First-principles data

Q: What does r²SCAN give for In3AlGa2P6 (P31m)?
A: The electron effective mass is 0.16 m_e.

Task: estimate the LAK result for Mo2Co2NiSi4 (P3m1) (biaxial ε∥ = +1.5%, (0001) plane).
Answer: computed band gap 0.00 eV

Task: estimate the LDA result for ScInAl2O6 (R3).
Answer: computed min. direct gap 3.321 eV

Q: What does PBE give for SnGeO4 (I4_1md) (remark: without LO-TO splitting)?
A: The highest phonon wavenumber at q = 0 (without LO–TO splitting) is 768 cm^-1.

Task: estimate the r²SCAN result for Bi2SbTe3 (P-3m1).
Answer: cell length a 4.755 Å, lattice constant c 9.965 Å, mass density 7.850 g/cc, nearest-neighbor distance averaged over all atoms 3.199 Å, minimum distance from Sb to its nearest neighbors 3.178 Å and longest center-to-vertex distance in the Sb coordination polyhedron 3.178 Å

Task: estimate the PW91 result for Y2InN3 (P-3m1).
Answer: lowest zone-center optical phonon frequency (negative if imaginary) 88.83 cm^-1

Task: estimate the PET-MAD-S 1.6 (machine-learned potential) result for K5LiSe3 (P-62m) (under 2 GPa pressure).
Answer: cell volume per atom 30.7 Å^3/atom

Q: What does AM05 give for Pt3Au (Pm-3m)?
A: The electronic density of states near the Fermi level (within about 0.2 eV) is 1.053 states/eV per atom, the average vF is 4.028 10⁵ m/s, the arithmetic mean of the Voigt and Reuss shear moduli is 66.04 GPa, the Young's modulus (Voigt–Reuss–Hill average) is 182.3 GPa, the elastic stiffness c11 is 311.7 GPa and the elastic stiffness c12 is 224.7 GPa.

Q: What does PBE+U give for InNiF4 (Pbcn)?
A: The cell length a is 5.130 Å, the lattice constant b is 12.71 Å and the lattice constant c is 5.295 Å.

Task: estimate the LDA result for Au3Ag3Sb2 (P-6m2) (remark: doubtful: it includes the strain energy of another functional's geometry).
Answer: formation enthalpy 0.03 eV per atom

Task: estimate the PBE result for MgZnO2 (P3m1) (+3% strain along the [11-20] axis, no transverse cell relaxation).
Answer: computed band gap 1.71 eV
When Mg0.5Zn0.5O (alloy) is measured, the band gap is 4.5 eV (film).

Q: What does r²SCAN give for a sheet of copper(II) chloride?
A: The computed band gap is 0.80 eV.

Task: estimate the PBEsol result for face-centered cubic platinum.
Answer: cell volume per atom 15.1 Å^3/atom
Measurements on Pt (Fm-3m) find a volume of 15.08 Å³/atom (diffraction).

Q: What does PET-OMat-S (machine-learned potential) give for Pb4SSe2Te (R3m) (biaxial ε∥ = -1%, (0001) plane)?
A: The energy relative to the unstrained structure is 1.029 meV atom⁻¹ and the average in-plane normal stress (+ tensile, − compressive) is -0.556 GPa.

Q: What does PBEsol give for a sheet of aluminium chloride (biaxial in-plane strain ε = +2%)?
A: The lowest zone-center optical phonon frequency (negative if imaginary) is 105.6 cm^-1.

Q: What does MACE-MPA-0 (machine-learned potential) give for GeSi2 (I-4m2)?
A: The cell volume per atom is 21.3 Å^3/atom.